Calculated properties

| crystal | space group | case | method | remark | result | experiment |
|---|---|---|---|---|---|---|
| L10 RhTi | - | +2% biaxial strain parallel to (001) | GGA-PBEsol | - | average volume per atom 14.5 Å3/atom | unstrained RhTi (P4/mmm): volume 14.60 Å³/atom (diffraction) |
| monoclinic yttria | - | under 10 GPa pressure | DFT-LDA | - | theoretical direct gap E_g,dir 4.243 eV | Y2O3 (bixbyite, Ia-3) at ambient pressure: band gap 5.5 eV |
| Ga2Zn4La | Cmmm | under 5 GPa pressure | PET-OMat-S (machine-learned potential) | - | bulk elastic modulus 93 GPa | - |
| Hg4Mg2Se4TeS | Cm | - | PBEsol+D3(BJ) | doubtful: the gap is so narrow that the bands may be crossed or inverted | theoretical direct gap E_g,dir 0.065 eV | - |